First-principles data

rhombohedral BiAlO3 in R3c, vanadium atom occupying an aluminum lattice site, 7.14% V-doped | N12 | calculated widest DOS gap near the Fermi level E_F: 2.196 eV | calculated E_LUMO − E_HOMO: 0.000 eV
SiO2 in Ibam | rev-vdW-DF2 | calculated widest DOS gap near the Fermi level E_F: 5.548 eV | calculated E_LUMO − E_HOMO: 5.548 eV; vs observed: SiO2 (amorphous, fused silica): band gap = 9.0 eV (298 K)
TiPtS2Se2 in Pm | optB88-vdW | calculated widest DOS gap near the Fermi level E_F: 0.499 eV | calculated E_LUMO − E_HOMO: 0.499 eV
AgAlS2 in R-3m, copper atom occupying a silver lattice site, 14.3% Cu-doped | GW (G0W0@r2SCAN) | calculated widest DOS gap near the Fermi level E_F: 2.681 eV | calculated E_LUMO − E_HOMO: 2.681 eV; vs observed: undoped AgAlS2 (I-42d): band gap = 3.13 eV (single crystal, room-temperature gap)
BaTa2O6 in P-31m, Ru substituting for Ta, 16.7% Ru | HSE06 | calculated widest DOS gap near the Fermi level E_F: 3.108 eV | calculated E_LUMO − E_HOMO: 3.108 eV | net magnetic moment of the simulation cell (spin only): 3 Bohr magnetons | maximum atom-resolved spin moment: 2.193 Bohr magnetons; vs observed: undoped BaTa2O6 (orthorhombic): band gap = 4.1 eV
Tl3FeCl5 in Fmmm, neutral Tl vacancy (14-fold site), 36-atom cell | HSE12s (remark: doubtful) | calculated widest DOS gap near the Fermi level E_F: 3.321 eV
bunsenite (NiO), bromine atom occupying an oxygen lattice site, 1 in every 16 substituted | HSE06 (remark: not the ground state) | calculated widest DOS gap near the Fermi level E_F: 1.913 eV | net magnetic moment of the simulation cell (spin only): 31 Bohr magnetons | maximum atom-resolved spin moment: 1.749 Bohr magnetons; vs observed: undoped NiO (Fm-3m): band gap = 3.6 eV
Cs2Sr2AsBi in P4mm, tin atom occupying a bismuth lattice site, 1 in every 4 substituted | vdW-DF-cx | calculated widest DOS gap near the Fermi level E_F: 0.497 eV | calculated E_LUMO − E_HOMO: 0.000 eV
beta-PtO2, neutral vacancy on the oxygen sublattice, 24 atoms per supercell | GW (G0W0@r2SCAN) | calculated widest DOS gap near the Fermi level E_F: 0.803 eV | calculated E_LUMO − E_HOMO: 0.803 eV; vs observed: PtO2 (P-3m1): band gap = 1.8 eV (nanostructure, quoted from Jin et al.)
Cd2Hg3ZnS6 in P3m1 | PBE0 | calculated widest DOS gap near the Fermi level E_F: 1.797 eV | calculated E_LUMO − E_HOMO: 1.797 eV
rhombohedral LaAlO3 in R-3c, lead atom occupying an aluminum lattice site, 12.5% Pb-doped | PBEsol | calculated widest DOS gap near the Fermi level E_F: 2.395 eV | calculated E_LUMO − E_HOMO: 0.246 eV; vs observed: undoped LaAlO3 (perovskite, R-3c): band gap = 5.6 eV
MoOBr4 in I4 | LDA | calculated widest DOS gap near the Fermi level E_F: 0.570 eV | calculated E_LUMO − E_HOMO: 0.570 eV
Ga2Se2Te in I41md, Al substituting for Ga, 25% Al | HSE06 | calculated widest DOS gap near the Fermi level E_F: 2.627 eV | calculated E_LUMO − E_HOMO: 2.627 eV
1T-TiS2 in P-3m1 | PBE0 | calculated widest DOS gap near the Fermi level E_F: 1.239 eV | calculated E_LUMO − E_HOMO: 1.239 eV; vs observed: band gap = 0.3 eV (CdI2 type, single crystal)
Pb4Sn3S4Se3 in Cm, neutral Sn vacancy (site 3 of 3), 42-atom cell | HSE06 (remark: doubtful: the cells may differ in a second way, such as a distortion that only some of them made, so their differences needn't come from the stated change) | calculated widest DOS gap near the Fermi level E_F: 0.692 eV | calculated E_LUMO − E_HOMO: 0.692 eV
BaSc2Se4O12 in P-1, bismuth atom occupying a selenium lattice site (site 2 of 2), 1 in every 8 substituted | HISS | calculated widest DOS gap near the Fermi level E_F: 4.616 eV | calculated E_LUMO − E_HOMO: 1.719 eV | net magnetic moment of the simulation cell (spin only): 1 Bohr magnetons | maximum atom-resolved spin moment: 0.422 Bohr magnetons